DFT results

InLi3 (Fm-3m), P = 3 GPa | HSEsol | theoretical band gap Eg 0.0 eV
Mg6O8Ti (Fm-3m) | DFT-HSE06 | theoretical band gap Eg 5.5 eV
orthorhombic BaO3Ti | DFT-HSE06 | theoretical band gap Eg 3.7 eV; vs lab value: BaO3Ti (perovskite): band gap 3.2 eV (approximate, undoped)
ordered HfTa0.5Nb0.5C2 (P2/m) | r²SCAN+SOC | theoretical band gap Eg 0.0 eV
ordered Ba0.5Sr0.5Te (R3m), using the BaCaTe2 cell parameters | RS-DDH | theoretical band gap Eg 2.5 eV
CaGa3 (Pm-3m) | HSEsol | theoretical band gap Eg 0.0 eV
cooperite (PtS) | DFT-HSE06 | theoretical band gap Eg 1.7 eV; vs lab value: optical gap 0.8 eV (300 K, direct)
MgZn3O4 (P-43m) | rSCAN | theoretical band gap Eg 1.8 eV; vs lab value: MgZn3O4 (alloy, P63mc): band gap 3.83 eV (film, optical absorption)
Ga5RhZr3 (P-62m) | DFT-PBEsol | theoretical band gap Eg 0.0 eV
Ca2LaNbO6 (R3) | r²SCAN+rVV10 | theoretical band gap Eg 4.2 eV
Ca4GeTe5 (I4) | DFT-HSE06 | theoretical band gap Eg 2.5 eV
pyrochlore Sc2Si2O7 (Fd-3m), -3% biaxial strain in the (111) plane | DFT-HSE06 | theoretical band gap Eg 5.5 eV
Ga3AlP2As2 (R3m), +3% biaxial strain in the (11-20) plane | DFT-r2SCAN | theoretical band gap Eg 1.1 eV
Au2Pt (C2/m) | vdW-DF3-opt1 | theoretical band gap Eg 0.0 eV
NaZnAsO4 (I-4), +2% uniaxial strain along [100] | HSEsol | theoretical band gap Eg 4.9 eV
CuTeY2 (R3m) | DFT (LDA) | theoretical band gap Eg 0.0 eV
Hg2GeSiAs4 (I-4), +2% uniaxial strain along [001] | SOGGA | theoretical band gap Eg 0.0 eV
4H-ZnS (P63mc), +0.8% uniaxial strain along [0001] | DFT-r2SCAN | theoretical band gap Eg 2.7 eV; vs lab value: unstrained ZnS (4H, P63mc): band gap 3.85 eV
In5AlN4As2 (P3m1) | DFT-HSE06 | theoretical band gap Eg 0.0 eV
Be2S4Se3Zn5 (R3m) | DFT-HSE06 | theoretical band gap Eg 2.9 eV
CdPbSSe (P3m1) | r²SCANh | theoretical band gap Eg 2.2 eV
AgYZn2 (Fm-3m) | DFT-HSE06 | theoretical band gap Eg 0.0 eV
InSTl (Cmcm), under biaxial strain of -2.4% in the (001) plane, other dimensions fixed | DFT-r2SCAN | theoretical band gap Eg 0.0 eV
Hg4Mg2SSe5 (Cm) | ωB97X | theoretical band gap Eg 5.4 eV
GaN2Sb (R3m) | r²SCAN-L (remark: doubtful: it relaxed to a cell whose proportions differ from the given one's by over 8%) | theoretical band gap Eg 0.0 eV
AlF6RbSn (P1) | GAM | theoretical band gap Eg 4.5 eV
CaO5SnTi (C2/c) | DFT-PBEsol | theoretical band gap Eg 2.2 eV
Ag2S3Ti (Cmc21) | GW (G₀W₀@r²SCAN) | theoretical band gap Eg 1.4 eV
ordered Ga0.2In0.8P0.4As0.6 (Imm2), (001) in-plane biaxial strain of +2% | LAK | theoretical band gap Eg 0.8 eV
chalcopyrite BCuSe2 | DFT-HSE06 | theoretical band gap Eg 2.4 eV
LaNiSi2 (R-3m), using the SrNiSi2 cell parameters | DFT-r2SCAN | theoretical band gap Eg 0.0 eV
AlAsO4 (P3121), -0.75% biaxial strain in the (0001) plane | optB86b-vdW | theoretical band gap Eg 4.4 eV